In the lab, Gd2O3 (C2/m) shows a shear modulus of 58.8 GPa (polycrystal, room-temperature moduli extrapolated linearly to zero porosity) and a Young's modulus of 150.3 GPa (polycrystal, room-temperature moduli extrapolated linearly to zero porosity).
Task: estimate the r²SCAN+rVV10 result for B-Gd₂O₃.
Answer: elastic shear modulus 63 GPa and Young's modulus E 165 GPa